At the r2SCAN level, NiPt3Al8 (Pm-3m) shows an atomic volume of 16.6 Å³/atom. According to PET-OMAD-S (machine-learned potential), Cr4Ru (I4/m) has an atomic volume of 11.7 Å³/atom. According to r2SCAN, ZnAs2 (Pna21) has an atomic volume of 23.3 Å³/atom. As measured, ZnAs2 (P21/c) has a volume of 23.29 Å³/atom (diffraction). At the r2SCAN level, Au2SiS3 (Cc) shows an atomic volume of 22.2 Å³/atom. According to r2SCAN, FeCo2NiN (P4/mmm) has an atomic volume of 10.3 Å³/atom. At the AM05 level, KSrRhF6 (P312) shows an atomic volume of 16.7 Å³/atom. At the SevenNet-0 (machine-learned potential) level, BaCaTiSe4 (P4/nbm) shows an atomic volume of 35.1 Å³/atom. At the PET-MAD-S 1.6 (machine-learned potential) level, W3VCN (Imm2) (+1.5% biaxial strain in the (010) plane) shows an atomic volume of 12.1 Å³/atom. At the PBEsol level, Ag3TaSSe3 (R3m) shows an atomic volume of 27.9 Å³/atom. At the PBEsol level, Mo5CuAl2 (P-4m2) shows an atomic volume of 14.7 Å³/atom. According to PBEsol, ordered Mg0.25Zn0.25Cd0.5Te (Cm) (-1.5% biaxial strain in the (010) plane) has an atomic volume of 31.8 Å³/atom. According to r2SCAN, In3AlP2As2 (Cm) has an atomic volume of 25.6 Å³/atom. At the optB88-vdW level, AgLaTe2 (R-3m) shows an atomic volume of 31.4 Å³/atom. At the AM05 level, MgRhNi2C (P4/mmm) shows an atomic volume of 11.5 Å³/atom. According to MACE-MPA-0 (machine-learned potential), Ga3Al2P2Bi3 (R3m) has an atomic volume of 27.2 Å³/atom. According to r2SCAN, ordered Ba0.8Sr0.2O (I4/m) has an atomic volume of 20.5 Å³/atom.